DFT results

ScGdO₃ (space group P3m1) / DFT (PBEsol) / formation energy per atom -3.52 eV atom⁻¹
rock-salt InN / WC / bulk modulus B 178 GPa; vs observed: bulk modulus 170 GPa